Simulation summary

monoclinic SnSi3 (Cm, No. 8) (biaxially strained by +3% in the (001) plane) was studied in HSE06 hybrid DFT (remark: without LO-TO splitting), where its ω_max(Γ) equals 472 cm^-1. Within HSE06 hybrid DFT, hexagonal TiS (P-62m, No. 189) (remark: without LO-TO splitting) is found to have an ω_max(Γ) of 456 cm^-1. Within CHGNet 0.3.0 (machine-learned potential), tetragonal GdVO4 (P4/nbm, No. 125) (remark: without LO-TO splitting) is found to have an ω_max(Γ) of 771 cm^-1. Measurements on GdVO4 (I41/a) find a highest zone-centre phonon of 830 cm⁻¹ (Raman). orthorhombic Sc2ZrN3 (Immm, No. 71) was studied in PET-OMAD-S (machine-learned potential) (remark: without LO-TO splitting), where its ω_max(Γ) equals 568 cm^-1.